Simulation summary

PBEsol run on AgIn2Sn2 (I4mm) finished: volume = 23.9 Å³/atom
PBEsol run on Co2Pt3Ni (C2/m, no. 12) finished: volume = 13.0 Å³/atom
PBEsol run on ordered Sc0.4In0.4Al0.2N (R3m, no. 160), +2.4% biaxial strain in the (0001) plane finished: volume = 11.6 Å³/atom
revPBE+D3(BJ) run on hexagonal lanthanum chloride (P63/m, no. 176), +1.2% biaxial strain in the (0001) plane finished: volume = 26.3 Å³/atom
r²SCAN run on CoWSi2 (P4/mmm) finished: volume = 12.4 Å³/atom
SevenNet-l3i5 (machine-learned potential) run on Mg3HfSn2O9 (P4/mmm, no. 123) finished: volume = 13.2 Å³/atom
PBE run on TaNbO5 (P21/m) finished: volume = 14.0 Å³/atom
PBE run on KSrSnBiO6 (F-43m, no. 216) finished: volume = 14.6 Å³/atom
PBEsol run on PbRuO3 (I4/mcm, no. 140) (remark: doubtful) finished: volume = 12.1 Å³/atom
EAM (force field) run on TaW3Ag (Cm, no. 8), +2% uniaxial strain along [001] finished: volume = 17.1 Å³/atom
PBE+D3(BJ) run on ordered W0.25Mo0.75S2 (Pmm2, no. 25) finished: volume = 17.3 Å³/atom
MACE-MPA-0 (machine-learned potential) run on In3PAsSb (P3m1) finished: volume = 30.7 Å³/atom
MACE-MPA-0 (machine-learned potential) run on NbAu (P4/mmm, no. 123) finished: volume = 18.2 Å³/atom
LDA run on Ga2AlPAs2 (Imm2, no. 44) finished: volume = 21.6 Å³/atom
PBEsol run on RhCuAl4 (P4/mmm, no. 123), at 2.5 GPa finished: volume = 16.1 Å³/atom
LDA run on hexagonal diamond tin finished: volume = 34.2 Å³/atom [lab value: Sn (I41/amd): volume = 27.05 Å³/atom (diffraction)]
PBEsol run on Pt3PdGeSi3 (Pm, no. 6), +3% biaxial strain in the (100) plane finished: volume = 15.6 Å³/atom
PW91 run on Pb2SnCd2Se5 (R3m, no. 160) finished: volume = 26.9 Å³/atom
r²SCAN run on CaZn3O4 (Amm2, no. 38) finished: volume = 13.1 Å³/atom
SevenNet-l3i5 (machine-learned potential) run on KYGa2Sb2 (Pmm2) (remark: doubtful: it relaxed to a cell whose proportions differ from the given one's by over 8%) finished: volume = 30.0 Å³/atom
r²SCAN run on Cd3MgCu2O6 (P31m) finished: volume = 13.8 Å³/atom
CHGNet 0.3.0 (machine-learned potential) run on CuFeC2O6 (R-3, no. 148), -0.75% biaxial strain in the (0001) plane finished: volume = 9.8 Å³/atom
r²SCAN run on Zr3Au4 (R-3, no. 148) finished: volume = 19.6 Å³/atom
PBEsol run on Mg3ZnO4 (Imm2), -1% uniaxial strain along [100] finished: volume = 11.3 Å³/atom